crystal; symmetry; lab value; theory; result
olivine-type Mn2SiS4; #62; volume = 20.00 Å³/atom (diffraction); hybrid HSE06, at 300 K with vibrations; volume at 300 K with vibrations by HSE06 20.35 Å³ per atom
antifluorite beryllium carbide; -; volume = 6.77 Å³/atom (diffraction); first-order quasi-harmonic phonons in HSE06 (with r2SCAN's k-mesh correction); "volume at 300 K with vibrations by HSE06 6.78 Å³ per atom; share of the positive part of the expansion at 300 K that modes with a negative Grüneisen parameter cancel, by HSE06 0.00 %"
inverse spinel magnesium orthostannate; #74; -; first-order quasi-harmonic phonons in HSE06 (with r2SCAN's k-mesh correction); "volume at 300 K with vibrations by HSE06 11.64 Å³ per atom; share of the positive part of the expansion at 300 K that modes with a negative Grüneisen parameter cancel, by HSE06 2 %"
scrutinyite-type stannic oxide; -; SnO2 (P42/mnm): volume = 11.91 Å³/atom (diffraction); first-order quasi-harmonic phonons in HSE06 (with r2SCAN's k-mesh correction); "volume at 300 K with vibrations by HSE06 11.88 Å³ per atom; share of the positive part of the expansion at 300 K that modes with a negative Grüneisen parameter cancel, by HSE06 4 %"
La6WO12; #148; -; first-order quasi-harmonic phonons in HSE06 (with r2SCAN's k-mesh correction); "volume at 300 K with vibrations by HSE06 16.10 Å³ per atom; share of the positive part of the expansion at 300 K that modes with a negative Grüneisen parameter cancel, by HSE06 0.00 %"
Ca6HfO8; Fm-3m; -; first-order quasi-harmonic phonons in HSE06 (with r2SCAN's k-mesh correction); "volume at 300 K with vibrations by HSE06 14.67 Å³ per atom; share of the positive part of the expansion at 300 K that modes with a negative Grüneisen parameter cancel, by HSE06 0.00 %"
rock-salt SrO; Fm-3m; volume = 14.99 Å³/atom (diffraction); first-order quasi-harmonic phonons in HSE06 (with r2SCAN's k-mesh correction); "volume at 300 K with vibrations by HSE06 17.36 Å³ per atom; share of the positive part of the expansion at 300 K that modes with a negative Grüneisen parameter cancel, by HSE06 0.00 %"
Cu2InBSe4; #121; -; hybrid HSE06, at 300 K with vibrations; volume at 300 K with vibrations by HSE06 20.80 Å³ per atom
PrVO4; I41/a; -; first-order quasi-harmonic phonons in HSE06 (with r2SCAN's k-mesh correction); "volume at 300 K with vibrations by HSE06 13.20 Å³ per atom; share of the positive part of the expansion at 300 K that modes with a negative Grüneisen parameter cancel, by HSE06 0.00 %"
indium tellurate; #150; -; first-order quasi-harmonic phonons in HSE06 (with r2SCAN's k-mesh correction); "volume at 300 K with vibrations by HSE06 12.43 Å³ per atom; share of the positive part of the expansion at 300 K that modes with a negative Grüneisen parameter cancel, by HSE06 0.00 %"
Y6WO12; #148; volume = 13.45 Å³/atom (diffraction); first-order quasi-harmonic phonons in HSE06 (with r2SCAN's k-mesh correction); "volume at 300 K with vibrations by HSE06 13.58 Å³ per atom; share of the positive part of the expansion at 300 K that modes with a negative Grüneisen parameter cancel, by HSE06 0.00 %"
Al11O15N; P1; -; first-order quasi-harmonic phonons in HSE06 (with r2SCAN's k-mesh correction); "volume at 300 K with vibrations by HSE06 9.25 Å³ per atom; share of the positive part of the expansion at 300 K that modes with a negative Grüneisen parameter cancel, by HSE06 0.00 %"
Hf2ZrSi2; #127; -; first-order quasi-harmonic phonons in HSE06 (with r2SCAN's k-mesh correction); "volume at 300 K with vibrations by HSE06 18.39 Å³ per atom; share of the positive part of the expansion at 300 K that modes with a negative Grüneisen parameter cancel, by HSE06 0.00 %"
NaBC; #194; -; first-order quasi-harmonic phonons in HSE06 (with r2SCAN's k-mesh correction); "volume at 300 K with vibrations by HSE06 9.60 Å³ per atom; share of the positive part of the expansion at 300 K that modes with a negative Grüneisen parameter cancel, by HSE06 0.00 %"
SrSmAl3O7; Cmm2; -; first-order quasi-harmonic phonons in HSE06 (with r2SCAN's k-mesh correction); "volume at 300 K with vibrations by HSE06 13.31 Å³ per atom; share of the positive part of the expansion at 300 K that modes with a negative Grüneisen parameter cancel, by HSE06 0.00 %"
La3YO6; #148; -; first-order quasi-harmonic phonons in HSE06 (with r2SCAN's k-mesh correction); "volume at 300 K with vibrations by HSE06 17.54 Å³ per atom; share of the positive part of the expansion at 300 K that modes with a negative Grüneisen parameter cancel, by HSE06 2 %"
CaRh2O4; #62; volume = 10.48 Å³/atom (diffraction); first-order quasi-harmonic phonons in HSE06 (with r2SCAN's k-mesh correction); "volume at 300 K with vibrations by HSE06 10.82 Å³ per atom; share of the positive part of the expansion at 300 K that modes with a negative Grüneisen parameter cancel, by HSE06 0.00 %"
Y3InO6; R-3; -; first-order quasi-harmonic phonons in HSE06 (with r2SCAN's k-mesh correction); "volume at 300 K with vibrations by HSE06 14.53 Å³ per atom; share of the positive part of the expansion at 300 K that modes with a negative Grüneisen parameter cancel, by HSE06 2 %"
ε-tantalum mononitride; #189; volume = 11.34 Å³/atom (diffraction); first-order quasi-harmonic phonons in HSE06 (with r2SCAN's k-mesh correction); "volume at 300 K with vibrations by HSE06 11.33 Å³ per atom; share of the positive part of the expansion at 300 K that modes with a negative Grüneisen parameter cancel, by HSE06 0.00 %"
HgCd3Te4; #215; -; first-order quasi-harmonic phonons in HSE06 (with r2SCAN's k-mesh correction); "volume at 300 K with vibrations by HSE06 35.58 Å³ per atom; share of the positive part of the expansion at 300 K that modes with a negative Grüneisen parameter cancel, by HSE06 32 %"
rhombohedral aluminium carbide; -; volume = 11.42 Å³/atom (diffraction); first-order quasi-harmonic phonons in HSE06 (with r2SCAN's k-mesh correction); "volume at 300 K with vibrations by HSE06 11.55 Å³ per atom; share of the positive part of the expansion at 300 K that modes with a negative Grüneisen parameter cancel, by HSE06 0.00 %"
ZnAl2GeN4; #31; -; first-order quasi-harmonic phonons in HSE06 (with r2SCAN's k-mesh correction); "volume at 300 K with vibrations by HSE06 10.96 Å³ per atom; share of the positive part of the expansion at 300 K that modes with a negative Grüneisen parameter cancel, by HSE06 0.00 %"
OsGa3; #136; -; first-order quasi-harmonic phonons in HSE06 (with r2SCAN's k-mesh correction); "volume at 300 K with vibrations by HSE06 17.94 Å³ per atom; share of the positive part of the expansion at 300 K that modes with a negative Grüneisen parameter cancel, by HSE06 3 %"